formula  space group  system  method  remark  volume [Å³/atom]  lab value
magnesium silver chloride (Mg2AgCl5)  Cmcm, no. 63  -  DFT (LDA)  -  21.8  -
C16H12N2O8PtS4  P-1, no. 2  at 2 GPa  r²SCAN+rVV10  -  10.1  C16H12N2O8PtS4 (P-1) at ambient pressure: volume = 11.49 Å³/atom (173 K, diffraction)
Ir3Co intermetallic  Imm2, no. 44  parallel spins  DFT (LDA)  -  13.1  -
In2Al2As3Sb  Fmm2, no. 42  -  SCAN+rVV10  -  26.7  -
Mg2LaSmCu4 intermetallic  P-6m2, no. 187  ε_[0001] = +1%, uniaxial  MACE-MPA-0 (machine-learned potential)  -  20.6  -
MoZrCSi  R3m, no. 160  at 3 GPa  MACE-MPA-0 (machine-learned potential)  doubtful: it relaxed to a cell whose proportions differ from the given one's by over 8%  14.1  -
WCu3 intermetallic  I4/mmm, no. 139  -  DFT (r2SCAN)  -  12.6  -
HgSb2SeSCl2  Cm, no. 8  -  DFT (LDA)  doubtful: it relaxed to a cell whose proportions differ from the given one's by over 8%  25.3  -
scandium lead tantalum oxide (ScPb2TaO6)  I4/m, no. 87  -  DFT-PBEsol  -  13.2  -
Sc3WHf3N8  R-3m  -  DFT-PBEsol  -  11.6  -
rhombohedral LaGaO3  -  -  SevenNet-l3i5+D3(BJ) (machine-learned potential)  -  11.9  volume = 11.91 Å³/atom (diffraction)
GdH3  P63/mmc  -2% biaxial strain in the (0001) plane  mBEEF  -  9.8  unstrained GdH3 (P-3c1): volume = 10.13 Å³/atom (diffraction)
GaAl4As4Sb  Imm2  -0.75% biaxial strain in the (001) plane  DFT-PBEsol  -  23.9  -
SbSeBr  P3m1, no. 156  -  DFT (LDA)  -  27.8  -
Ag4SnSiS6  Cm, no. 8  -  hybrid DFT (HSE06)  -  23.0  -
MoCo2Ti intermetallic  I4/mmm, no. 139  -  DFT (r2SCAN)  -  12.7  -
HfPd intermetallic  P4/nmm, no. 129  -  SCAN  -  17.7  -
tin bismuth selenide (SnBiSe3)  R-3, no. 148  biaxially strained by +1.6% in the (0001) plane  r²SCAN+D3(BJ)  -  29.9  -
L11 PtCu  R-3m  -0.5% uniaxial strain along [11-20]  DFT (r2SCAN)  -  13.6  -
BaCO3  Pmmn  -  PET-OMat-S (machine-learned potential)  -  14.0  BaCO3 (Pnma): volume = 15.19 Å³/atom (diffraction)
ordered Sn0.2Ge0.8Se  Immm, no. 71  ε_[001] = +2%, uniaxial  DFT (r2SCAN)  -  23.5  -
CaMg2BN3  I4/mmm, no. 139  -  DFT (r2SCAN)  -  12.2  -
Hf3Mn2Ag  P4/mmm  at 15 GPa  vdW-DF2  -  16.6  -
strontium manganese oxide (SrMnO3)  R-3c, no. 167  -  DFT (r2SCAN)  not the ground state  11.0  SrMnO3 (P63/mmc): volume = 11.64 Å³/atom (diffraction)